## TaW$_{6}$Mo in P2/m, -1% biaxial strain in the (001) plane
PBE results
density of states within about 0.2 eV of the Fermi level: 0.420 states/eV per atom
energy relative to the unstrained cell: 4.847 meV/atom
mean in-plane stress, positive in tension: -4.966 GPa

## rock salt CsBr
GW (G₀W₀@PBE) results
calculated smallest direct gap: 6.661 eV
measured: CsBr (Pm-3m): band gap = 7.3 eV

## SrNaInHg in P4/nmm
PBEsol results
density of states within about 0.2 eV of the Fermi level: 0.596 states/eV per atom

## Ge$_{3}$Ga$_{2}$Te$_{6}$ in R3m, +1% biaxial strain in the (0001) plane
rev-vdW-DF2 results
volume: 27.5 Å³/atom

## CaF$_{2}$ in Pnnm
PBEsol results
electron effective mass: 0.60 m_e

## NiSi2 in Fm-3m
PBE results
remark: without LO-TO splitting
highest zone-center phonon: 313 cm-1

## Ga3AsP2O12 in C2, +1.6% biaxial strain in the (100) plane
PBEsol results
volume: 13.5 Å³/atom

## TiTa$_{2}$Nb$_{2}$N$_{5}$ in I4/mmm
PET-OMAD-S (machine-learned potential) results
remark: without LO-TO splitting
highest zone-center phonon: 608 cm-1

## WMoTe4, sheet
HSE06 results
electron affinity: 3.47 eV

## InGa2AlAs4 in Cm
PBEsol results
formation energy: -0.29 eV/atom

## CdHgSeTe in R3m
Stillinger-Weber (force field) results
volume: 30.9 Å³/atom

## ordered W$_{0.5}$Mo$_{0.5}$S$_{1.75}$Se$_{0.25}$ in Pm
HSE06@PBE results
calculated band gap: 1.25 eV

## MnFePtPd in Cmmm
MACE-MPA-0 (machine-learned potential) results
shear modulus (Hill average): 63.05 GPa
Young's modulus (Hill average): 166.8 GPa
Poisson's ratio (Hill average): 0.323
longitudinal speed of sound in a polycrystal: 4.529 km/s
transverse speed of sound in a polycrystal: 2.315 km/s
elastic Debye temperature: 316.3 K

## Sc$_{3}$GaO$_{6}$ in R3, +1.5% biaxial strain in the (11-20) plane
revTPSS results
remark: doubtful
electron effective mass: 1.70 m_e

## Hf$_{2}$P in P$\bar{6}$2m, +3% biaxial strain in the (0001) plane, other dimensions held
MACE-MPA-0 (machine-learned potential) results
energy relative to the unstrained cell: 31.72 meV/atom
mean in-plane stress, positive in tension: 8.740 GPa

## NaLaTi$_{2}$O$_{6}$ in P4/mmm
PBE+U results
remark: doubtful
hole mass (harmonic mean over directions): 1.211 m_e

## Au$_{2}$AsCl in R3m
PBE results
density of states within about 0.2 eV of the Fermi level: 0.331 states/eV per atom
mean Fermi velocity: 4.998 10⁵ m/s

## ordered Cd$_{0.625}$Zn$_{0.375}$S$_{0.125}$Se$_{0.875}$ in R3m
PBEsol results
calculated smallest direct gap: 0.505 eV

## Ga$_{5}$AlP$_{6}$ in P3m1
WC results
calculated band gap: 1.35 eV

## FeCoNi$_{2}$B$_{2}$ in Fmm2
WC results
density of states within about 0.2 eV of the Fermi level: 0.931 states/eV per atom
spin polarisation near the Fermi level: -37.60 %
largest spin moment on one atom: 1.982 μB

## Na$_{3}$F$_{2}$Cl in C2/m
PBE results
remark: doubtful: it includes the strain energy of another functional's geometry
energy relative to the Immm order: -5.995 meV/atom

## PbZrO3 in Amm2, at 6 GPa
PBEsol results
longest distance from Zr to its first shell of neighbours: 2.162 Å
change in volume: -4.012 %

## AgCu$_{5}$Cl$_{6}$ in P3m1, +1.5% uniaxial strain along [11-20], other dimensions held
LDA results
mean distance to the nearest neighbour: 2.266 Å
shortest distance from Cl to its first shell of neighbours: 2.231 Å
longest distance from Cl to its first shell of neighbours: 2.450 Å

## LuF$_{3}$ in P$\bar{3}$m1, +2.4% biaxial strain in the (0001) plane, other dimensions held
PBE results
remark: without LO-TO splitting
highest zone-center phonon: 424 cm-1
measured: unstrained LuF3 (Pnma): highest zone-centre phonon = 528 cm⁻¹ (295 K, polarized Raman)